Simulation summary

NbCrBa₂O₆ (Fm3̄m) by GGA-PBEsol (remark: not the ground state) -> lowest optical phonon at the zone centre (negative if imaginary) 127.8 cm⁻¹
Ga₆InN₇ (R3m) by PET-OMAD-S+D3(BJ) (machine-learned potential) -> shear modulus (Hill average) 88.60 GPa, Young's modulus (Hill average) 227.8 GPa, elastic constant C11 316.4 GPa, elastic constant C12 113.9 GPa, elastic constant C13 92.07 GPa, elastic constant C33 363.8 GPa
ZnCu₂Sc (Pm3̄m) by GGA-PBEsol -> volume 14.4 Å³ per atom
Al₂AgLiSe₄ (I4̄2m) by r²SCAN -> bulk modulus 50 GPa
LaMnC2 (P41) by GGA-PBEsol -> formation energy -0.21 eV per atom
strontium indate (SrIn₂O₄) (Ama2), biaxially strained by +0.75% in the (001) plane by r²SCAN -> volume 17.8 Å³ per atom [experiment: unstrained SrIn2O4 (Pnma): volume = 13.10 Å³/atom (diffraction)]
VTi2 (Fd-3m) by MACE-MPA-0 (machine-learned potential) (remark: without LO-TO splitting) -> highest zone-center phonon frequency 109 cm⁻¹
Ti₂LaKO₆ (Fm3̄m) by LDA+U -> calculated smallest direct gap 2.012 eV
Zn₃Co₂Fe₃ (R3m), at a pressure of 3 GPa by optPBE-vdW -> calculated band gap 0.00 eV
Ti3MoC3N (R3m), -2.25% biaxial strain in the (10-10) plane by r²SCAN -> density of states within about 0.2 eV of the Fermi level 0.352 states/eV per atom, mean in-plane stress, positive in tension -15.47 GPa
AlCo₇ (Fm3̄m), biaxially strained by +0.75% in the (001) plane by AM05 -> volume 10.5 Å³ per atom
NiMn₄Ta₅ (P4/mmm), biaxially strained by +1% in the (001) plane by HSE -> calculated band gap 0.00 eV
MoTaN₂ (Pmm2), ordered, space group Pmm2, 33% unlike pairs by r²SCAN -> formation energy -0.86 eV per atom
MnCoFe2 (P4/mmm), -0.75% uniaxial strain along [001] by rSCAN -> calculated band gap 0.00 eV
Pb5TaSb3O15 (P3m1) by r²SCAN -> formation energy -1.70 eV per atom
NbTa₂B₄ (Immm) by GGA-PBEsol -> volume 10.2 Å³ per atom
Fe₄TaV (F4̄3m) by r²SCAN (remark: doubtful: the cells may be in different spin or electronic states, so their differences needn't come from the stated change) -> bulk modulus 177 GPa
HgBe7S5Se3 (P3m1) by HSE -> calculated smallest direct gap 2.076 eV, hole mass (harmonic mean over directions) 0.711 m_e, median energy of the optical transitions 7.898 eV
CuCo₂Nb (I4/mmm) by MACE-MPA-0 (machine-learned potential) -> shear modulus (Hill average) 79.70 GPa, Young's modulus (Hill average) 211.4 GPa, elastic constant C11 272.1 GPa, elastic constant C12 137.1 GPa, elastic constant C13 190.1 GPa, elastic constant C33 253.9 GPa
C₁₄H₈S₆ (P2₁/c) by mBEEF -> calculated smallest direct gap 1.535 eV
BiSe2 (C2/m) by rev-vdW-DF2 -> hole mass (harmonic mean over directions) 0.219 m_e
C₁₈H₁₂N₂O₂ (C2), at a pressure of 2 GPa by HISS -> calculated smallest direct gap 3.874 eV
Ni₂CuPt₂Fe₂ (C2/m) by GGA-PBEsol -> volume 12.3 Å³ per atom
chromium diarsenide (CrAs₂) (Pnnm) by PET-OMat-S (machine-learned potential) (remark: not the ground state) -> elastic Debye temperature 409.5 K